Calculated properties

compound & symmetry & system & theory & remark & result & measured \\
\hline
Sc$_{2}$OCl & R-3m & - & r2SCAN+rVV10 & - & calculated energy gap 0.00 eV & - \\
BCl$_{3}$ & P6$_{3}$/m & spin-restricted & r2SCAN+rVV10 & - & mean atomic volume 24.8 Å^3/atom & BCl3 (P63/m): volume = 26.21 Å³/atom (diffraction) \\
Lu$_{2}$Mg$_{2}$Co$_{15}$ & P-3m1 & - & r2SCAN & - & total magnetic moment per atom 1.28 μB per atom & - \\
PbFe$_{2}$Se$_{4}$ & I422 & - & r2SCAN+rVV10 & - & ΔE$_{f}$ -0.42 eV per atom & - \\
NaWN$_{2}$ & P6$_{3}$/mmc & - & r2SCAN & - & largest local moment 0.20 μB; net magnetization 0.00 T; magnitude of the spin polarization at the Fermi level 0.0 %; ferromagnetic stabilization energy relative to the lowest competing magnetic order 0.0 meV per magnetic atom & - \\
RbPaF$_{6}$ & Cmme & - & r2SCAN+rVV10 & - & mean atomic volume 17.4 Å^3/atom & volume = 17.73 Å³/atom (diffraction) \\
La(SeO4)Br & C2/m & - & r2SCAN & - & total magnetic moment per atom 0.00 μB per atom & - \\
RbDyZnTe$_{3}$ & Cmcm & - & PBE & 4f levels left out & calculated energy gap 1.36 eV & - \\
Na$_{2}$Fe(SO$_{4}$)$_{2}$·2H$_{2}$O & P-1 & - & r2SCAN & - & calculated density 2.83 g/cm³; decomposition energy ΔE$_{d}$ (compound minus competing phases) 5 meV/atom; cohesive energy 4.19 eV per atom & - \\
HfIr$_{2}$Zn & Fm-3m & - & PBE & - & ΔE$_{f}$ -0.70 eV per atom & - \\
Hf(SeO$_{3}$)$_{2}$ & P2$_{1}$/c & - & PBE & - & calculated density 3.98 g/cm³; decomposition energy ΔE$_{d}$ (compound minus competing phases) -73 meV/atom; cohesive energy 5.06 eV per atom & - \\
Sr(ClO4)2 & C2/c & - & r2SCAN+rVV10 & - & mean atomic volume 12.3 Å^3/atom & Sr(ClO4)2 (Pbca): volume = 14.79 Å³/atom (298 K, diffraction) \\
β-As$_{2}$Te$_{3}$ & - & - & PBE & - & calculated density 5.91 g/cm³; decomposition energy ΔE$_{d}$ (compound minus competing phases) 11 meV/atom; cohesive energy 2.64 eV per atom & As2Te3 (C2/m): density = 6 g/cm³ (300 K), cohesive energy = 2.64 eV per atom (heats of formation) \\
SrHfO$_{3}$ & R-3 & - & r2SCAN & - & calculated density 7.05 g/cm³; decomposition energy ΔE$_{d}$ (compound minus competing phases) 86 meV/atom; cohesive energy 6.90 eV per atom & SrHfO3 (perovskite): density = 7.74 g/cm³ (from unit-cell volume) \\
PaRhZn & P-6m2 & - & r2SCAN & - & calculated density 12.06 g/cm³; cohesive energy 4.89 eV per atom; DOS(E$_{F}$) 0.637 per eV per atom & - \\
LuAlSi & Cmcm & - & PBE & - & total magnetic moment per atom 0.00 μB per atom & - \\